compound	space group	functional	remark	net spin moment [μB per atom]	lab value
Ti$_3$Zn$_2$O$_8$	P2$_1$/c	r2SCAN	-	0.0	-
CuNb$_4$C$_2$	P6$_3$/mmc	r2SCAN	-	0.0	-
Co$_3$NaGeO$_8$	R-3m	r2SCAN	the magnetic order is undecided	0.2	-
Si$_7$C$_3$O$_2$N$_4$	Cmc2$_1$	r2SCAN	-	0.0	-
SrMn$_4$P$_6$O$_{24}$	P2$_1$	r2SCAN+U	-	0.0	-
Hf$_5$Y$_2$La$_3$N$_{10}$	C2/m	PBEsol	-	0.0	-
Al$_2$FeMn	I4/mmm	r2SCAN	-	0.0	Al2FeMn (alloy, Pm-3m): saturation moment per atom 0.4725 μB (5 K, vibrating sample magnetometry)
ZrBa$_2$TeO$_6$	R3m	r2SCAN	-	0.0	-
Mn2O2(SeO3)	P-1	r2SCAN+U+rVV10	-	0.0	-
V$_4$O$_9$	C2/c	r2SCAN+U	-	0.2	-
MoNb$_4$Ge$_3$	I4/mcm	r2SCAN	-	0.0	-
AlLaSrBaO$_5$	Pnma	HSE06	-	0.0	-
In$_{11}$Ni$_9$RbCs	R3m	r2SCAN+rVV10	the magnetic order is undecided	0.0	-
Zn$_9$CuS$_9$I	Pmc2$_1$	r2SCAN+rVV10	-	0.0	-
Co2SiO4	Fd-3m	r2SCAN+U	the magnetic order is undecided	0.9	-
MoTaTi$_2$C$_4$	I-4m2	r2SCAN	-	0.0	-